Calculated properties

formula & symmetry & system & functional & remark & V/N [Å^3/atom] & experimental value \\
\hline
Ba2Zn2SiSn & P-6m2 & - & DFT (LDA) & - & 27.4 & - \\
Au3In2Sb5 & R3m & - & PET-MAD-S 1.6 (machine-learned potential) & - & 31.2 & - \\
MgScCu2 & Fm-3m & - & DFT-r2SCAN & - & 16.0 & - \\
Ba3P2O2Se6 & P-3m1 & - & r2SCAN+rVV10 & - & 27.4 & - \\
Zn3HgSeTe3 & Pmm2 & - & DFT-HSE06 & - & 28.9 & - \\
CaCd2O3 & P-3m1 & - & DFT-r2SCAN & - & 13.4 & - \\
ZnGa2Se4 & P-42m & - & DFT-HSE06 & - & 24.3 & - \\
common salt (NaCl) & P63/mmc & - & OFR2 & - & 25.6 & NaCl (Fm-3m): volume 22.43 Å³/atom (diffraction) \\
FeB-type manganese monoboride & - & ε_biax = +1% in the (100) plane & PET-OMat-S (machine-learned potential) & - & 8.5 & unstrained MnB (Pnma): volume 8.59 Å³/atom (300 K, diffraction) \\
W3NbCN3 & P-6m2 & - & DFT-PBEsol & - & 10.2 & - \\
ZnAg2Br4 & I-4 & - & HISS+SOC & - & 30.7 & - \\
Mo3TiS2Se6 & P3m1 & ε_biax = -4.5% in the (0001) plane & GFN1-xTB (tight binding) & doubtful: it relaxed to a cell whose proportions differ from the given one's by over 8% & 18.0 & - \\
indium gallium zinc oxide (InGaZnO4) & R3m & at 10 GPa & DFT-r2SCAN & - & 11.1 & - \\
TaZrScO6 & P42nm & ε_biax = +2.4% in the (001) plane & DFT-PBEsol & - & 12.5 & - \\
Zn10PtPd & C2/m & - & DFT-r2SCAN & - & 13.9 & - \\
molybdenum diboride (MoB2) & Pmmn & - & MACE-MPA-0 (machine-learned potential) & - & 9.4 & MoB2 (P6/mmm): volume 8.36 Å³/atom (diffraction) \\
W2CSi & Pmn21 & - & r2SCAN+SOC & - & 12.9 & - \\
LiNaO2 & P-6m2 & - & TPSS & - & 10.9 & - \\
AlBN2 & Pm & +0.75% biaxial strain in the (100) plane & r2SCAN+rVV10 & - & 9.5 & - \\
Ga3AlN4 & Pmm2 & - & DFT-r2SCAN & - & 11.1 & - \\
Cd5SnS2Te4 & Cm & - & DFT-PBEsol & - & 25.1 & - \\
ZnHg2SeTe2 & Cm & - & Stillinger-Weber (force field) & - & 29.9 & - \\
BaZnGa & P4/nmm & - & MACE-MPA-0 (machine-learned potential) & - & 28.5 & - \\
Cu3Ga & Pm-3m & - & mBEEF & - & 12.2 & - \\